First-principles data

| Crystal | Space group | Case | Theory | Remark | Calculated energy band gap [eV] | measured |
|---|---|---|---|---|---|---|
| NaLiZnTe2 | P3m1, no. 156 | (0001) in-plane biaxial strain of +1.5% | r2SCAN meta-GGA | - | 1.32 | - |
| Mg2CuAlSe4 | I-42m, no. 121 | - | HSE06 hybrid DFT | - | 2.75 | - |
| Fe3Ir4Si | I4/mmm, no. 139 | - | HSE06 hybrid DFT | - | 0.00 | - |
| TlCdCrBr6 | P312, no. 149 | in the unit cell of TlCdCrCl6 | sX-LDA | - | 1.24 | - |
| NbCuTe2 | P21/m, no. 11 | - | r2SCAN meta-GGA | - | 0.00 | - |
| VRe | Pm-3m, no. 221 | - | HSE06 hybrid DFT | - | 0.00 | - |
| KRb5Ag2Br4 | C2/m, no. 12 | under uniaxial strain of -0.75% in the [100] direction | HSE06 hybrid DFT | - | 2.30 | - |
| Ti4IrZn3 | Pmmm, no. 47 | - | r2SCAN meta-GGA | doubtful: it relaxed to a cell whose proportions differ from the given one's by over 8% | 0.00 | - |
| MoCr3Al2C2 | P3m1, no. 156 | - | SCAN | - | 0.00 | - |
| MgZnSn2P4O16 | C2/m, no. 12 | (001) in-plane biaxial strain of +1.5% | r2SCAN meta-GGA | - | 3.49 | - |
| In2B2PAs3 | Cm, no. 8 | (010) in-plane biaxial strain of +0.75% | HSE06 hybrid DFT | - | 0.45 | - |
| CTe2 | P42/mnm, no. 136 | - | optB88-vdW | - | 0.71 | - |
| SrW2S6 | C2/m, no. 12 | - | DFT (PBEsol) | - | 0.55 | - |
| La3Rh2NiSn3 | P-62m | - | DFT (PBEsol) | - | 0.00 | - |
| CeTeF | P63/mmc, no. 194 | - | DFT (PBEsol) | - | 0.00 | - |
| Mg2PN3 | Cmce | - | HSE06 hybrid DFT | - | 4.58 | Mg2PN3 (Cmc21): band gap = 5.3 eV (powder, N K-edge X-ray emission and absorption spectroscopy) |
| Ba3Nb2TiO9 | P-3m1, no. 164 | 20 GPa | vdW-DF-cx | - | 0.00 | - |
| Bi4As2Se3 | P-3m1, no. 164 | under uniaxial strain of +0.75% in the [1-100] direction | HSE06+D3 | - | 0.73 | - |
| Rb2BaSn2Se4 | C2/m, no. 12 | - | SG4 | - | 0.67 | - |
| ScB3N4 | P-43m, no. 215 | P-43m ordered phase | B3PW91 | - | 4.60 | - |
| Cd5MgSe4Te2 | P3m1, no. 156 | - | r²SCAN+rVV10 | - | 0.63 | - |
| LaCuO3 | R-3c, no. 167 | +1% (0001) biaxial strain, out-of-plane dimension fixed | HSE06 hybrid DFT | - | 0.00 | - |
| CrSnO2 | P63/mmc, no. 194 | magnetic configuration: parallel | AM05 | - | 0.00 | - |
| V2CrFe | Fm-3m | - | HSE06 hybrid DFT | - | 0.00 | - |
| SrCuMnGe2 | F222 | F222 order | HSE06 hybrid DFT | not the ground state | 0.00 | - |
| Sr2MgTe3 | P-3m1, no. 164 | ordering with P-3m1 symmetry, 33% of pairs unlike | DD-r²SCANH | - | 2.77 | - |
| Ca2CuF8 | C2/m | +3% biaxial strain in the (010) plane, other dimensions held | HSE06 hybrid DFT | - | 1.07 | - |
| WAl8 | I4/mmm, no. 139 | (001) in-plane biaxial strain of +2% | HSE06 hybrid DFT | - | 0.00 | - |
| Ag2SbInSe4 | Ama2, no. 40 | - | B1WC | - | 0.73 | - |
| C6H9FO4 | P212121, no. 19 | 6 GPa | HSE06+D3(BJ) | - | 5.92 | - |
| C7H5NS5 | P-1 | -1% uniaxial strain along [100] | PBEsol+D3(BJ) | - | 1.01 | - |
| Hf2ZrSnS8 | P1, no. 1 | 1 GPa | evGW@r²SCAN | - | 1.63 | - |